DFT results

VBr3 in R-3, sheet, 1 layer by rev-vdW-DF2 => largest spin moment on one atom 1.938 μB
alpha-LiH2N, C_{N}, dopant: C, 12.5% by DFT (r2SCAN) (remark: doubtful: two programs disagree under PBEsol) => largest spin moment on one atom 0.418 μB
CrSBr in Pmmn, orthorhombic, nanosheet, 2 layers thick by hybrid DFT (HSE06) => largest spin moment on one atom 3.104 μB
ilmenite-type NiTiO3 by LDA+U => largest spin moment on one atom 1.706 μB; vs lab value: ordered moment 2.25 μB (ilmenite, for Ni)
O3-type NaCrS2 by DFT (r2SCAN) => largest spin moment on one atom 2.818 μB; vs lab value: ordered moment 2.48 μB (for Cr, powder neutron diffraction)
CoFe in P-6m2, hexagonal, (11-20) facet, t_film = 4.8 Å by DFT-PBEsol (remark: doubtful) => largest spin moment on one atom 2.884 μB
Ta2C, (10-10) film, about 8 Å thick, with Ti for the outermost Ta by DFT-PBEsol (remark: doubtful: differences from other cells or methods may come from unequal k-meshes, smearings or other settings) => largest spin moment on one atom 0.318 μB
TiMoN2 in P3m1, trigonal by DFT-PBE (remark: doubtful) => largest spin moment on one atom 0.171 μB
NdLaBr4 in C2/m, monoclinic by DFT (LDA) => largest spin moment on one atom 3.627 μB
ramsdellite MnO2 in Pnma, orthorhombic, (100) facet, t_film = 9.0 Å by DFT (LDA) (remark: not the ground state) => largest spin moment on one atom 2.346 μB
2H-BaMnO3 in P63/mmc by LAK => largest spin moment on one atom 2.825 μB; vs lab value: ordered moment 1.31 μB (for Mn, 1.7 K, neutron powder diffraction)
MgCoO2 in Pmn21, orthorhombic, (100) facet, t_film = 4.9 Å by DFT (r2SCAN) (remark: not the ground state) => largest spin moment on one atom 2.440 μB
CoF2 in P42/mnm, tetragonal, (100) facet, t_film = 6.9 Å by DFT-PBEsol => largest spin moment on one atom 2.533 μB
K2MgMnF6 in C2/m, monoclinic by DFT (r2SCAN) => largest spin moment on one atom 4.257 μB
Cs2ReCl6 in Fm-3m by DFT (LDA) => largest spin moment on one atom 2.144 μB
MgMnO2 in C2/m by DFT (r2SCAN) => largest spin moment on one atom 4.483 μB
L21 Co2FeSi by DFT-PBEsol => largest spin moment on one atom 2.698 μB; vs lab value: ordered moment 2.6 μB (L2_1 full Heusler, for Fe, 300 K, XMCD at L2)
thortveitite-type In2Ge2O7 in C2/m, N substituting for O (site 3 of 3), 1 in 21 by DFT (r2SCAN) (remark: doubtful) => largest spin moment on one atom 0.616 μB
Li3BN2 in I41/amd, tetragonal, O_{N}, 1/8 substitution by DFT-PBEsol => largest spin moment on one atom 0.109 μB
MnBi2Te4 in R-3m by revTPSS => largest spin moment on one atom 4.193 μB; vs lab value: ordered moment 4.04 μB (for Mn, 10 K, neutron powder diffraction)
CrReO4 in P-43m, cubic by optB88-vdW => largest spin moment on one atom 3.900 μB; vs lab value: CrReO4 (C2/m): ordered moment 1.91 μB (for Cr, 2 K, neutron powder diffraction)
ZnNi3TiSiO8 in R3m, rhombohedral by PBE+U => largest spin moment on one atom 1.790 μB
NaCrSe2 in R-3m, (11-20) surface, 5.7 Å film by DFT-PBE => largest spin moment on one atom 2.976 μB
VNiSi in F-43m, cubic, (110) facet, t_film = 3.8 Å by DFT-PBE => largest spin moment on one atom 1.100 μB